DFT results

Compound	Space group	System	Method	Result	experiment
MgCoMnGeO6	R3	-	hybrid DFT (HSE06)	calculated least direct gap 3.40 eV; density 5.26 g/cm³; energy above competing phases 21 meV/atom	-
Ba4TiTe2O12	R-3m	-	hybrid DFT (HSE06)	calculated least direct gap 3.66 eV; calculated band gap with spin-orbit coupling 3.51 eV	-
NbLiTeO6	R3, No. 146	-	hybrid DFT (HSE06)	calculated least direct gap 4.09 eV; calculated band gap with spin-orbit coupling 3.83 eV	-
BiAg32O16N15S8	P1, No. 1	-	r2SCANh	calculated least direct gap 1.33 eV; density 6.50 g/cm³	-
Be3ZnSe4	C2, No. 5	-	hybrid DFT (HSE06)	calculated least direct gap 3.56 eV	-
V2GaBa2O9	P21/m, No. 11	-	r2SCAN+U	calculated least direct gap 0.89 eV	-
Zr2O2SeS	P4/nmm, No. 129	-	hybrid DFT (HSE06)	calculated least direct gap 1.36 eV	-
TiRaO3	Pm-3m, No. 221	-	hybrid DFT (HSE06)	calculated least direct gap 3.04 eV	-
ZnZrAsN	Pmmn, No. 59	-	hybrid DFT (HSE06)	calculated least direct gap 0.72 eV; calculated band gap with spin-orbit coupling 0.71 eV	-
Ba2Sr2GeTe2	Fdd2	-	hybrid DFT (HSE06)	calculated least direct gap 1.27 eV; calculated band gap with spin-orbit coupling 1.23 eV	-
ZrMg2PbO6	R3, No. 146	-	hybrid DFT (HSE06)	calculated least direct gap 3.29 eV; calculated band gap with spin-orbit coupling 3.30 eV	-
HfCaO3	Im-3, No. 204	-	hybrid DFT (HSE06)	calculated least direct gap 5.98 eV	-
Ac2MgHfTe6	P21/c	-	hybrid DFT (HSE06)	calculated least direct gap 0.33 eV	-
IrSiTe3	R-3	-	HSE06+D3	calculated least direct gap 1.25 eV; calculated band gap with spin-orbit coupling 0.38 eV; density 8.26 g/cm³; energy above competing phases 122 meV/atom	-
Zn2SnSiN4	Pna21	-	hybrid DFT (HSE06)	calculated least direct gap 2.74 eV; calculated band gap with spin-orbit coupling 2.69 eV	-
GaScO3	R3c, No. 161	-	hybrid DFT (HSE06)	calculated least direct gap 5.75 eV; calculated band gap with spin-orbit coupling 5.72 eV	-
Cu2GeTe3	Cc, No. 9	-	hybrid DFT (HSE06)	calculated least direct gap 0.31 eV; calculated band gap with spin-orbit coupling 0.00 eV	-
orthorhombic Mo3Lu2O12	-	-	hybrid DFT (HSE06)	calculated least direct gap 5.55 eV; calculated band gap with spin-orbit coupling 5.49 eV	-
ordered Sn0.125Ge0.875	P-43m, No. 215	-	hybrid DFT (HSE06)	calculated least direct gap 0.13 eV; calculated band gap with spin-orbit coupling 0.00 eV	Sn0.125Ge0.875 (alloy, Fd-3m): band gap = 0.46 eV (film, 295 K, photoluminescence peak), band gap = 0.44 eV (film, 295 K, micro-photoluminescence peak of the direct band-edge emission)
La2AsO2	P42/mnm, No. 136	non-spin-polarized	DFT (r2SCAN)	calculated least direct gap 0.65 eV	-
NaSi2N3	Imm2	-	hybrid DFT (HSE06)	calculated least direct gap 4.47 eV	-
AlBeBa2O3N	C2/m, No. 12	-	hybrid DFT (HSE06)	calculated least direct gap 3.71 eV	-
Cu2K4Te2S	P-1, No. 2	-	hybrid DFT (HSE06)	calculated least direct gap 1.86 eV	-
LiSrBeO(BO3)	P31c	-	hybrid DFT (HSE06)	calculated least direct gap 5.58 eV	-